Simulation summary

crystal & theory & lattice constant a [Å] & lattice constant c [Å] & density [g/cm³] & mean distance to the nearest neighbour [Å] & mean distance from Nb to its 6 nearest neighbours [Å] & measured \\
\hline
1T-niobium disulfide & r²SCAN+D3(BJ) & 3.369 & 5.882 & 4.510 & 2.473 & 2.473 & NbS2 (P-3m1): a = 3.42, c = 5.938 Å (film, 293 K, synchrotron powder XRD); NbS2 (phase not stated): density = 4.4 g/cm³ \\